Computed values

HSE06@PBE predicts that AlGa2PAs2 (I-4m2) ((001)-plane biaxial strain: +1%) has a calculated direct band gap of 1.673 eV.
optB88-vdW gives β-Ge3N4 (P63/m) a calculated direct band gap of 2.156 eV.
optB88-vdW gives AgLiBaGeSe4 (I-4) (+3% axial strain along [001] at fixed cross-section) a calculated direct band gap of 0.776 eV.
hybrid DFT (HSE06) predicts that baddeleyite-type TiO2 (P21/c) (at a pressure of 12 GPa) has a calculated direct band gap of 3.878 eV. In experiments on TiO2 (anatase, I41/amd) at ambient pressure, the smallest direct gap is 3.5 eV.
HSE06@PBE gives MgSnO2 (P4mm) a calculated direct band gap of 2.927 eV.
HSE06@PBE predicts that cubic ZrBaO3 (relaxed from Pm-3m) has a calculated direct band gap of 5.233 eV. As measured, it has a smallest direct gap of 4.89 eV (cubic perovskite, UV-visible transmittance).
DFT (LDA) gives Ga2TeSe (P3m1) ((0001)-plane biaxial strain: -2.4%) a calculated direct band gap of 0.420 eV. As measured, GaTe0.5Se0.5 (alloy, monoclinic, C2/m) has a band gap of 1.8 eV (nanostructure, photoluminescence).
HSE06@PBE gives Bi2SrO6 (P-31m) (-1.5% [0001] uniaxial strain) a calculated direct band gap of 2.849 eV.
optB88-vdW predicts that Al3LuO6 (R3) (+1.6% [1-100] uniaxial strain) has a calculated direct band gap of 4.999 eV.
WC gives Hf2ZrSiO8 (Pm) a calculated direct band gap of 2.617 eV.
hybrid DFT (HSE06) predicts that alpha-SnCsI3 (+1.6% [001] uniaxial strain) has a calculated direct band gap of 0.772 eV.
HSE06@PBE predicts that Sn2Rb2O3 (R-3m) ((0001)-plane biaxial strain: +0.5%) has a calculated direct band gap of 1.909 eV.
DFT (PBE) gives Al2In2SbAs3 (R3m) a calculated direct band gap of 0.277 eV.
HSE06@PBE predicts that Zr3Si3N8 (R3) has a calculated direct band gap of 3.895 eV.
HSE06@PBE predicts that Li2TaNbO6 (Amm2) has a calculated direct band gap of 5.461 eV.
GW (G₀W₀@PBEsol) gives TiHfPb2O6 (Pmm2) a calculated direct band gap of 3.709 eV.
DFT (PBE) gives SnSi7 (P-43m) ((001)-plane biaxial strain: +1%) a calculated direct band gap of 0.153 eV.
HSE06@PBE gives In5GaP6 (P3m1) (+1.5% uniaxial strain along [0001]) a calculated direct band gap of 1.179 eV.
hybrid DFT (HSE06) predicts that zinc-blende SiGe (F-43m) has a calculated direct band gap of 2.519 eV.
HSEsol predicts that LaY2ScO6 (P3m1) has a calculated direct band gap of 5.400 eV.
hybrid DFT (HSE06) predicts that In3GaN4 (P3m1) has a calculated direct band gap of 0.874 eV.
DFT (PBE) gives Ta2NaCsO6 (P4/mmm) a calculated direct band gap of 2.227 eV.
PBE0@PBE gives InYBa2Se5 (Cmc21) ((001)-plane biaxial strain: +3%) a calculated direct band gap of 2.490 eV. In experiments on unstrained InYBa2Se5 (Cmc21), the band gap is 2.31 eV (powder, diffuse reflectance).
GW (G₀W₀@PBE) gives 2H-Si a calculated direct band gap of 1.573 eV. When Si (diamond, Fd-3m) is measured, the smallest direct gap is 3.4 eV (approximate).
DFT (r2SCAN) predicts that a 2D form of SnSSe has a calculated direct band gap of 0.986 eV.
GW (G₀W₀@PBEsol) predicts that Mg2ZrGeO6 (R3) has a calculated direct band gap of 5.816 eV.
DFT (r2SCAN) gives spinel SnCd2O4 a calculated direct band gap of 0.809 eV.
HSE03 gives Mg4Cd3O7 (Imm2) a calculated direct band gap of 2.434 eV.
r²SCANh gives Al2ScB2N5 (R3m) a calculated direct band gap of 4.039 eV.
PBE0@PBE gives Cd4SSe3 (Pm) a calculated direct band gap of 2.244 eV.
DFT (PBE) predicts that Hf2PbBaO6 (P4/mmm) (sheared by +6.75% between the [110] and [001] axes) has a calculated direct band gap of 3.373 eV.
WC predicts that CsAgO (I4/mmm) (at 4 GPa) has a calculated direct band gap of 1.250 eV.